DFT results

Compound & Space group & Case & Method & Remark & Result & expt. \\
\hline
NbGeC₂ & P3m1 & - & GGA-PBEsol & - & E_form 0.25 eV per atom & - \\
La2MoO6 & I-42m & - & PET-OMAD-S (machine-learned potential) & - & average volume per atom 16.9 Å3/atom & volume = 14.85 Å³/atom (diffraction) \\
Mg₂Zn₃S₅ (magnesium zinc sulfide) & R3m & +3% biaxial strain in the (0001) plane, other dimensions held & GGA-PBE & - & calculated lowest direct bandgap 2.124 eV & - \\
TiVSi₄ (titanium vanadium silicide) & Amm2 & - & PET-OMat-S (machine-learned potential) & without LO-TO splitting & ω_max(Γ) 455 1/cm & - \\
Cd₃MgZn₂O₆ (cadmium magnesium zinc oxide) & P31m & -0.5% uniaxial strain along [11-20] & GGA-PBEsol & - & lowest ω_opt(Γ) (< 0 if imaginary) 68.15 1/cm & - \\
WAlN₂ (tungsten aluminum nitride) & P3m1 & +1.2% biaxial strain in the (0001) plane & GGA-PBEsol & - & average volume per atom 11.2 Å3/atom & - \\
Ni₄GeSi & C2/m & on the lattice of Pt4GeSi & GGA-PBEsol & - & density of electronic states g(E) within roughly 0.2 eV on either side of the Fermi level 0.611 states/eV per atom & - \\
Ge7Si & P3m1 & - & HSE & - & calculated lowest direct bandgap 0.625 eV & - \\
Bi₂S₃ (bismuth sulfide) & - & 2D sheet & GGA-PBEsol & - & average distance from each atom to its closest neighbor 2.637 Å; height difference Δz between the highest and lowest atoms 6.283 Å; lattice parameter a 3.989 Å; lattice parameter b 9.002 Å & - \\
CuAu-I ordered InGaAs2 & P-4m2 & +1.5% uniaxial strain along [110] & AM05 & - & strain energy per atom 0.978 meV per atom; uniaxial stress (+ tensile, − compressive) 0.894 GPa & - \\
Pb₂ZrTiO₆ (lead zirconium titanium oxide) & I4mm & - & WC & - & hole effective mass mh* harmonically averaged over directions 0.502 m_e & - \\
SiC3 & Imm2 & +2% uniaxial strain along [100] & Tersoff (force field) & doubtful: it relaxed to a cell whose proportions differ from the given one's by over 8% & average volume per atom 8.5 Å3/atom & - \\
InGa2N2Sb & Imm2 & +1% biaxial strain in the (001) plane & GGA-PBEsol & - & density of electronic states g(E) within roughly 0.2 eV on either side of the Fermi level 0.195 states/eV per atom; average in-plane normal stress (+ tensile, − compressive) 1.431 GPa & - \\
CdHgS₂ (cadmium mercury sulfide) & P3m1 & -1% uniaxial strain along [11-20] & GGA-PBEsol & - & average volume per atom 25.1 Å3/atom & - \\
Cd₃F₂Br₂Cl₂ & Fmmm & +1% uniaxial strain along [001] & GGA-PBE & - & average volume per atom 30.1 Å3/atom & - \\
Ba₂ZrSnO₆ (barium zirconium tin oxide) & Fm-3m & - & GGA-PBEsol & doubtful: two programs disagree under PBEsol & lowest ω_opt(Γ) (< 0 if imaginary) 34.59 1/cm & - \\